First-principles data

C12H8N2O4 (space group P-1), P = 2 GPa; rVV10; V/N: 9 Å3/atom [observed: C12H8N2O4 (P-1) at ambient pressure: volume = 9.78 Å³/atom (298 K, diffraction)]
Ti6MoCu (space group Pmmm); DFT-PBEsol; Θ_D (elastic): 388.9 K
Br4Cd2I4PbSn (space group P-1), (100) in-plane biaxial strain of +2.25%; r2SCAN+rVV10+SOC; electron effective mass: 0.63 m_0
B3Ta (space group R-3m); DFT (r2SCAN); V/N: 9 Å3/atom
Co3NiPt (space group R3m), uniaxially strained by -1.5% along [010]; hybrid DFT (HSE06) (remark: doubtful: the cell isn't fully relaxed); density of states within about 0.2 eV of the Fermi energy: 0.348 states/eV per atom; spin polarisation near the Fermi level: -25.99 %; max. atomic spin moment m_s: 2.311 Bohr magnetons; strain energy per atom: -8.448 meV per atom; uniaxial tensile stress (negative in compression): -0.532 GPa
PbSn2Te4Zn (space group P4mm); PET-OMAD-S (machine-learned potential); lowest zone-center optical phonon frequency (negative if imaginary): -77.16 cm⁻¹
BiSbSe3 (space group Pm); DFT (r2SCAN); ρ_calc: 6.107 g cm⁻³; average nearest-neighbor distance ⟨d_NN⟩: 2.793 angstrom
Hg3Te5Zn2 (space group R-3m); PET-OMAD-S (machine-learned potential); ΔE_f: -0.1 eV per atom